With MACE-MPA-0 (machine-learned potential), we obtain for CrV2TiN4 (Imma) (ordered Imma structure with 62% unlike-atom pairs) a volume per atom of 8.7 Å3/atom.

With r2SCAN+rVV10, we obtain for CaTiS3 (Pm-3m) a volume per atom of 20.9 Å3/atom.

Calculations on EuCsTe2 (P63/mmc) (uniaxial strain ε = +1.2% along [0001]) with DFT-PBEsol yield a volume per atom of 40.0 Å3/atom.

Calculations on Mg2Be2ZnTe5 (R3m) (at 0.5 GPa) with DFT-PBEsol yield a volume per atom of 22.1 Å3/atom.

With PET-MAD-S 1.6 (machine-learned potential), we obtain for ZrSrBaS4 (P21/m) a volume per atom of 29.3 Å3/atom.

Calculations on Pt3Fe8Mn (P2/m) with HISS (remark: not the ground state; doubtful: the cell isn't fully relaxed) yield a volume per atom of 14.3 Å3/atom.

With DFT-PBEsol, we obtain for MoHgBa2O6 (I4/m) a volume per atom of 14.7 Å3/atom.

Calculations on Magnéli phase violet tungsten oxide (biaxial ε_∥ = +0.75%, (001) plane) with r2SCAN+SOC yield a volume per atom of 13.3 Å3/atom. Measurements on unstrained W18O49 (P2/m) find a volume of 13.16 Å³/atom (diffraction).

Calculations on Al3In3Sb4As2 (P3m1) with PET-OMat-S (machine-learned potential) yield a volume per atom of 30.9 Å3/atom.

Calculations on AlIn4N4Sb (R3m) with r2SCAN+rVV10 yield a volume per atom of 17.4 Å3/atom.

With SevenNet-l3i5+D3(BJ) (machine-learned potential), we obtain for rhombohedral aluminum carbide (R-3m) a volume per atom of 11.4 Å3/atom. Measurements on it find a volume of 11.42 Å³/atom (diffraction).

Calculations on Ni4HfMg (F-43m) (biaxial ε_∥ = -1.2%, (001) plane) with optB86b-vdW yield a volume per atom of 12.9 Å3/atom.

With EAM (force field), we obtain for Ni4PdFe (C2/m) a volume per atom of 11.8 Å3/atom.

With DFT-r2SCAN, we obtain for AlNbHf2 (Cmcm) (uniaxial strain ε = -1% along [001]) a volume per atom of 19.2 Å3/atom.

Calculations on Cu2Ta (Cmcm) with DFT-r2SCAN yield a volume per atom of 13.8 Å3/atom.

Calculations on Zr2WNbS8 (P3m1) with HSE06+D3(BJ) yield a volume per atom of 19.2 Å3/atom.

With DFT-PBEsol, we obtain for Ni2Co2Ir (P4/n) a volume per atom of 11.1 Å3/atom.

With PET-OMat-S (machine-learned potential), we obtain for Nb2TaAl (P4/mmm) a volume per atom of 17.7 Å3/atom.

With DFT-PBEsol, we obtain for CdAuKS2 (P2/c) (uniaxial strain ε = -0.5% along [100]) a volume per atom of 25.3 Å3/atom.

Calculations on Cr2Mo5 (C2/m) with r2SCAN+rVV10 yield a volume per atom of 14.4 Å3/atom.

Calculations on ZnAg2SiSSe3 (Cm) (biaxial ε_∥ = -1.2%, (001) plane) with DFT-PBEsol yield a volume per atom of 22.5 Å3/atom.

Calculations on Gd2S3-type yttria with DFT-HSE06 yield a volume per atom of 12.7 Å3/atom. Experiment gives Y2O3 (Ia-3) a volume of 14.87 Å³/atom (diffraction).

Calculations on MgZn3Se2Te2 (Cmmm) with MACE-MPA-0 (machine-learned potential) yield a volume per atom of 22.3 Å3/atom.

With DFT-r2SCAN, we obtain for MnMg2PN4 (Fmm2) a volume per atom of 11.1 Å3/atom.

Calculations on ZrSrTeO6 (P312) with r2SCAN0 yield a volume per atom of 14.6 Å3/atom.

Calculations on Li9NO3 (Pm-3m) with MACE-MPA-0+D3(BJ) (machine-learned potential) yield a volume per atom of 8.0 Å3/atom.

Calculations on ZnCd2Mg3Te6 (P-4m2) (uniaxial strain ε = +1.5% along [001]) with DFT-r2SCAN yield a volume per atom of 33.4 Å3/atom.

With BEEF-vdW, we obtain for Sn2Zn2Sr3 (Immm) (biaxial ε_∥ = -1.5%, (001) plane) a volume per atom of 31.6 Å3/atom.

With DFT-r2SCAN, we obtain for NbGeC2 (P3m1) (+2% biaxial strain in the (0001) plane) a volume per atom of 13.5 Å3/atom.

With DFT-r2SCAN, we obtain for Co5IrMo2 (Amm2) a volume per atom of 12.0 Å3/atom.

Calculations on CsCl-type LiAg with AM05 yield a volume per atom of 15.1 Å3/atom. As measured, it has a volume of 15.90 Å³/atom (diffraction).

Calculations on Ti3B2O (C2/m) with SevenNet-0 (machine-learned potential) yield a volume per atom of 11.0 Å3/atom.